First-principles data

r2SCAN-L gives Ti_Cr[0] in tetragonal TiCrN in P4/nmm (24 atoms/cell) a density of states within about 0.4 eV of the Fermi level of 0.563 states/eV per atom. r2SCAN predicts that LuAlC in P21/m has a density of states within about 0.4 eV of the Fermi level of 0.120 states/eV per atom, a shear modulus (Hill average) of 93.93 GPa, a Young's modulus (Hill average) of 221.0 GPa, a Poisson's ratio (Hill average) of 0.176, a longitudinal speed of sound in a polycrystal of 5.562 km/s and a transverse speed of sound in a polycrystal of 3.487 km/s. r2SCAN gives Al2InGa3PAs5 in R3 an energy of formation of -0.49 eV per atom. HSE06+D3(BJ) predicts that monoclinic zinc(II) oxalate (ZnC₂O₄) in P2₁/c has a theoretical widest gap near the Fermi level of 5.157 eV and a theoretical gap between filled and empty levels of 5.157 eV. BLYP gives a (112̄0)-oriented surface of trigonal IrCo₄Ni₃ in P3m1 (t_film = 5.1 Å) a work function of 4.07 eV. PET-MAD-S 1.6 (machine-learned potential) gives tetragonal Fr₂VOF₅ in I4mm a bulk modulus of 27 GPa. PBEsol predicts that the (101) surface of RhPd5 in P4/mmm (5.3 Å film) has a theoretical band gap of 0.00 eV. r2SCAN predicts that orthorhombic MnAu₂Sn₆ in Immm has an energy of formation of -0.03 eV per atom. PET-OMat-S (machine-learned potential) predicts that V_Pd[0] (4-fold site) in trigonal Pd₆Ge₂S in P31m (27-atom cell, μi = μi(pure element)) has a defect formation energy of 0.70 eV. PBEsol predicts that a (110)-oriented surface of tetragonal Pd₄Te in P4̄2₁c (t_film = 7.6 Å) has a density of states within about 0.2 eV of the Fermi level of 0.726 states/eV per atom. PBEsol gives rhombohedral MgSc₂Hf in R3̄m (remark: doubtful: it relaxed to a cell whose proportions differ from the given one's by over 8%) a density of states within about 0.4 eV of the Fermi level of 1.207 states/eV per atom. r2SCAN predicts that V_Nb[0] (next to 3 Al, 3 Co, 9 Fe and 1 Nb) in trigonal Nb₃Fe₇CoAl in P3m1 (36 atoms/cell) (remark: not the ground state) has a mean outward shift of the defect site's first shell of neighbours of -0.025 Å and a largest shift of a host atom of 0.122 Å. HSE03 predicts that a sheet of Pb2GeBr6 in P-31m (4 layers) has a theoretical smallest direct gap of 2.843 eV and a hole mass (harmonic mean over directions) of 1.665 m_e. PBEsol predicts that monoclinic AgCdPS₄ in C2 has a mean electron mass of 0.27 electron masses. MACE-MPA-0 (machine-learned potential) predicts that orthorhombic magnesium orthogermanate (Mg₂GeO₄) in Cmc2₁ has a volume of 9.7 Å³ per atom. In experiments on Mg2GeO4 (Fd-3m), the volume is 10.01 Å³/atom (diffraction). PBEsol gives Ta substituting for Pb in rock-salt PbSe in Fm-3m (1 in 16) (remark: doubtful) a substitution energy of 1.91 eV.